Computed values

| formula | space group | system | theory | remark | result | experiment |
|---|---|---|---|---|---|---|
| Pt2Se3Te | - | sheet | HSEsol | - | calculated widest gap near the Fermi level 0.804 eV; calculated gap between filled and empty levels 0.804 eV | - |
| LaGaOS<sub>2</sub> | Pbcm, no. 57 | As incorporated on the O sublattice (AsO), 1 in 8 | r2SCAN0 | doubtful | calculated widest gap near the Fermi level 2.105 eV | undoped LaGaOS2 (Pbcm): band gap 3.0 eV (diffuse reflectance) |
| ZrSn<sub>4</sub>S<sub>10</sub> | - | P incorporated on the S sublattice (PS) (site 2 of 5) in a sheet, 1 in 20 | optB88-vdW | doubtful | calculated widest gap near the Fermi level 0.312 eV | - |
| RbSnCl<sub>2</sub>I | P-1, no. 2 | neutral He interstitial defect (He<sub>i</sub>), 30-atom cell | sX-LDA | - | calculated widest gap near the Fermi level 2.379 eV; calculated gap between filled and empty levels 2.379 eV | - |
| zinc peroxide | Pa-3, no. 205 | Re incorporated on the Zn sublattice (ReZn), 1 in 8 | PBE0 | doubtful | calculated widest gap near the Fermi level 0.865 eV; calculated gap between filled and empty levels 0.000 eV | ZnO2 (Pa-3): band gap 4.6 eV (nanostructure, optical absorption) |
| LiBaBO3 | P21/c, monoclinic | Zn-on-B substitution, 1/8 substitution | WC | - | calculated widest gap near the Fermi level 4.061 eV; calculated gap between filled and empty levels 0.071 eV | - |
| HfNAt | - | O incorporated on the N sublattice (ON) in a sheet, 1 in 8 | SOGGA | - | calculated widest gap near the Fermi level 1.048 eV; calculated gap between filled and empty levels 0.000 eV | - |
| powellite (calcium molybdate) | - | - | DD-RSH-CAM | - | calculated widest gap near the Fermi level 6.762 eV; calculated gap between filled and empty levels 6.762 eV | band gap 4.76 eV (single crystal, optical absorption edge) |